DFT results

rSCAN run on BeZnS2 (P3m1, #156), +2% uniaxial strain along [0001] finished: hole effective mass mh* harmonically averaged over directions = 0.563 m0, strain energy = 3.581 meV per atom, longitudinal stress in uniaxial tension (+) or compression (−) = 3.494 GPa
GGA-PBE run on delta-HAlO2 (Pmn21, #31), -1.5% biaxial strain in the (001) plane finished: me* = 0.39 m0
GGA-PBEsol run on MoCu2Al (F-43m, #216) finished: bulk elastic modulus = 162 GPa
r²SCAN run on WC-type MoP, +0.8% uniaxial strain along [0001] finished: volume = 14.5 A^3/atom [measured: unstrained MoP (P-6m2): volume 14.35 Å³/atom (diffraction)]